Computed values

rock-salt HfC (Fm-3m) was studied in DFT-LDA, where its density of states within about 0.4 eV of the Fermi level equals 0.141 states/eV per atom. Within PBE+D3(BJ), As on the Se site (AsSe) (next to 3 Mo) in hexagonal TaMoSe<sub>4</sub> (P-6m2) (1 in 16) is found to have a lattice constant a of 3.357 Å, a lattice constant c of 12.48 Å, a mean distance from the doped site to its 3 nearest neighbours of 2.545 Å and a change in volume per atom of -1.014 %. A neutral S vacancy (VS) in trigonal Ga<sub>4</sub>Se<sub>3</sub>S (P3m1) (32-atom cell, from the pure elements) was studied in PET-OMat-S+D3(BJ) (machine-learned potential), where its formation energy equals 3.2 eV. Within DFT (r2SCAN), the (11-20) surface of AuCuSn2 (P-6m2) (10.8 Å film) is found to have a surface energy of 0.8 J/m2. the (010) orthorhombic CoFe surface (Amm2) (6.0 Å film) was studied in EAM (force field), where its surface energy equals 1.8 J/m2. Neutral interstitial Te (Te<sub>i</sub>) in trigonal Sn<sub>3</sub>SeTe<sub>2</sub> (P-3m1) (24-atom cell, from the pure elements) was studied in DFT (PBE) (remark: doubtful: it includes the strain energy of another functional's geometry), where its formation energy equals 3.3 eV. Within DFT (PBEsol), the (11-20) rhombohedral B<sub>2</sub>NP surface (R3m) (7.2 Å film) (remark: doubtful: the gap is so narrow that the bands may be crossed or inverted) is found to have a calculated band gap of 0.1 eV. the (100) monoclinic AlGaO<sub>3</sub> surface (20.9 Å film) was studied in PET-MAD-S 1.6+D3(BJ) (machine-learned potential), where its surface energy equals 1.2 J/m2. A neutral P-on-Sb antisite defect (PSb) in orthorhombic InGaPSb (Pmm2) (32-atom cell) was studied in DFT (r2SCAN), where its mean outward shift of the defect site's first shell of neighbours equals -0.196 Å and its largest shift of a host atom equals 0.200 Å. Within DFT (PBEsol), the (010) monoclinic HfTiSi<sub>2</sub> surface (P2<sub>1</sub>/m) (3.7 Å film) is found to have a surface energy of 2.1 J/m2. Within DFT (PBE), the (11-20) trigonal AlB<sub>2</sub>P<sub>3</sub> surface (P3m1) (8.5 Å film) is found to have an ionization potential of 5.2 eV. the (010) orthorhombic BaCl<sub>2</sub> surface (7.0 Å film) was studied in PBEsol+D3, where its ionization potential equals 7.1 eV. hexagonal Cd<sub>4</sub>Te<sub>3</sub>Se (P6<sub>3</sub>mc) was studied in DFT (PBE), where its volume equals 35 Å³/atom. Within DFT (r2SCAN), Sn3Si3Ge2 (P1) is found to have a density of states within about 0.4 eV of the Fermi level of 0.239 states/eV per atom and an energy of mixing from Sn3Ge5 and Sn3Si5 in the R3 structure of 4.326 meV/atom. Experimentally, GeO2 (P42/mnm) has a formation enthalpy of -580.1 kJ/mol, or -2.004 eV/atom (298.15 K). tetragonal GeO<sub>2</sub> was studied in DFT (r2SCAN) (remark: doubtful: it includes the strain energy of another functional's geometry), where its formation energy equals -1.9 eV/atom. Within PBE0@PBE, Al on the Ga site (AlGa) (site 1 of 3) in trigonal InGa<sub>3</sub>Se<sub>3</sub>S (P3m1) (1 in 12) is found to have a calculated widest gap near the Fermi level of 2.171 eV and a calculated gap between filled and empty levels of 2.171 eV.